Crystal & Symmetry & System & Method & Remark & Result & experiment \\
\hline
rhombohedral LaFeO3 & R-3c & - & PET-OMat corrected by r²SCAN+U, by classical dynamics & - & activation energy of O's diffusion with 2% of its sites empty, in dynamics under a potential corrected by DFT 0.50 eV; log10 of O's tracer diffusion coefficient (or its upper limit) at 1200 K with 2% of its sites empty, in dynamics under a potential corrected by DFT -6.32 cm²/s; log ionic conductivity of O (or its upper limit) at 1200 K with 2% of its sites empty -0.71 log₁₀ of S/cm & - \\
ZnSiAs2 & P-42c & - & an optimally tuned hybrid (PBE-based) & - & tuned share of exact exchange at short range 27.4 %; spread of the Wannier function that it's tuned on 3.20 Å² & - \\
LiNbO3-type NiTiO3 & - & - & r²SCAN+U & - & volume 10 Å³/atom & NiTiO3 (R-3): volume 10.08 Å³/atom (diffraction) \\
Ca7Ta16PoO48 & Fmm2 & - & HSEsol & - & calculated band gap with spin-orbit coupling 1.94 eV; density 7.48 g/cm³; energy above competing phases 95 meV/atom & - \\
(001)-oriented LiCd5InS7 surface & Pm & against: water & band alignment (HSE06, as a correction to r²SCAN+rVV10) & from the mean of two unlike faces & margin for making hydrogen at pH 7 by HSE06 -1.01 eV; margin for making oxygen at pH 7 by HSE06 1.99 eV; limiting margin for splitting neutral water by HSE06 -1.01 eV & - \\
TlBa2W2ReO12 & C2/c & - & DFT-r2SCAN & - & mean surface energy of the equilibrium shape 0.26 J/m²; share of the equilibrium shape on its main form of face 57 %; flatness of the equilibrium shape 3; elongation of the equilibrium shape 1.06; sphericity of the equilibrium shape 0.75; formation energy of a 5 nm particle -2.421 eV per atom & - \\
InSeBr & R3m & - & G0W0 with spin-orbit coupling & - & calculated band gap 2.6 eV & - \\
(0001)-oriented ordered K0.5Li0.5NbO2 surface & P63/mmc & - & DFT-r2SCAN & - & work function 2.6 eV & - \\
Ni4RhGaAl4 & R3m & (11-20) surface & DFT-r2SCAN & on (11−20), nearest to Rh & barrier to splitting gaseous H2 in r2SCAN 0.1 eV & - \\
Re2N3 & Cmcm & - & DFT-r2SCAN & - & density 12.85 g/cm³; cohesive energy 5.67 eV/atom; states at Fermi level 0.414 per eV per atom & - \\
BaBi2O6 & P-31m & (2-1-12) surface & DFT-r2SCAN & may be polar & surface energy 0.9 J/m2 & - \\
ZnH2 & I-42d & - & DFT-r2SCAN & - & electronic permittivity by r2SCAN 3.79 & - \\
(10-1)-oriented Zn2PtO4 surface & Cm & - & DFT-r2SCAN & may be polar & surface energy 1.4 J/m2 & - \\
TiFeCo2Sb2 & P-4m2 & - & DFT-r2SCAN & - & volume 17 Å³/atom & - \\
Ta3Co2Au3 & P2/m & - & DFT-r2SCAN & - & shear modulus 56 GPa; Young's modulus 154 GPa & - \\
Ni5OF8 & Immm & - & r²SCAN+U & - & largest atomic moment 1.75 μB; magnetisation 0.00 T; lead of parallel spins over the best other order -27 meV per magnetic atom & - \\
NaSrPd4Si4 & P4/mmm & - & DFT-r2SCAN & - & volume 18 Å³/atom & - \\
Ta3VSb12O32 & P1 & - & DFT-r2SCAN & the magnetic order is undecided & net moment 0.0 μB/atom & - \\
HgAu2O(CO3) & P1 & (011) surface plane & r²SCAN+rVV10 & may be polar & surface energy 0.3 J/m2 & - \\
RbHf8Nb3N12 & P-6m2 & - & DFT-r2SCAN & - & volume 12 Å³/atom & - \\
hexagonal Laves phase YRu2 & - & - & r²SCAN, from the Fermi surface & - & mean plasma frequency 3.94 eV & - \\
PbZn31Te32 & P-43m & - & DFT-HSE06 & - & calculated band gap 1.6 eV & - \\
Na4BaSrO4 & P-3m1 & - & DFT-r2SCAN & - & volume 16 Å³/atom & - \\
CaCdNb2O7 & Ima2 & - & DFT-PBEsol & - & volume 13 Å³/atom & - \\
NaPaO3 & P4/nmm & (001) surface & r²SCAN+rVV10 & - & ionization energy 1.8 eV & - \\
(12-30)-oriented B3S3Cl3 surface & P63/m & - & r²SCAN+rVV10 & - & surface energy 0.1 J/m2 & - \\
FeCr7N16 & P-6m2 & - & r²SCANh & - & calculated band gap 0.8 eV & - \\
(103)-oriented ThCr2Si2-type LaIr2Si2 surface & - & - & DFT-r2SCAN & - & work function 3.8 eV & - \\
RhPt2Si6 & Immm & - & DFT-r2SCAN & - & volume 16 Å³/atom & - \\
Na2MgAl10O16F2 & P3m1 & - & DFT-HSE06 & - & calculated band gap 5.7 eV & - \\
BaNi5Ga3 & Pmm2 & - & DFT-r2SCAN & - & net moment 0.0 μB/atom & - \\
Sc5Pt26Bi10 & I4 & - & DFT-r2SCAN & - & calculated band gap 0.0 eV & - \\